| Crystal | Symmetry | Method | Remark | V/N [Å3/atom] | expt. |
|---|---|---|---|---|---|
| Ti<sub>2</sub>PtAl<sub>3</sub> | P6<sub>3</sub>/mmc | EAM (force field) | doubtful: it relaxed to a cell whose proportions differ from the given one's by over 8% | 16.6 | - |
| Y2Ag2TeS3 | Cm | PBEsol | - | 22.6 | - |
| Pd<sub>3</sub>Te<sub>2</sub> | Cmcm | PBEsol | - | 19.2 | - |
| Zr<sub>2</sub>TiGe<sub>2</sub> | P4/mbm | PBEsol | - | 18.0 | - |
| indium metal | I4/mmm | PET-OMat-S (machine-learned potential) | - | 27.5 | volume = 25.49 Å³/atom (diffraction) |
| ZnGe2O5 | C2/c | r2SCAN | - | 11.3 | - |
| Y<sub>4</sub>Ni<sub>2</sub>Si<sub>3</sub>Ge | Cm | PBEsol | - | 18.6 | - |
| Cs2RbKCd4Sb4 | C2/m | PET-MAD-S 1.6 (machine-learned potential) | - | 38.3 | - |
| Cd<sub>3</sub>PtAu<sub>2</sub> | P4/mmm | PBEsol | - | 17.7 | - |
| NiIr<sub>2</sub>Si<sub>2</sub> | C2/m | HISS | - | 13.1 | - |
| GaAlAsSb | Pmm2 | r²SCAN+D3(BJ)-ATM | - | 25.5 | - |
| IrCo<sub>4</sub>Al<sub>5</sub> | Cmmm | PBEsol | - | 11.8 | - |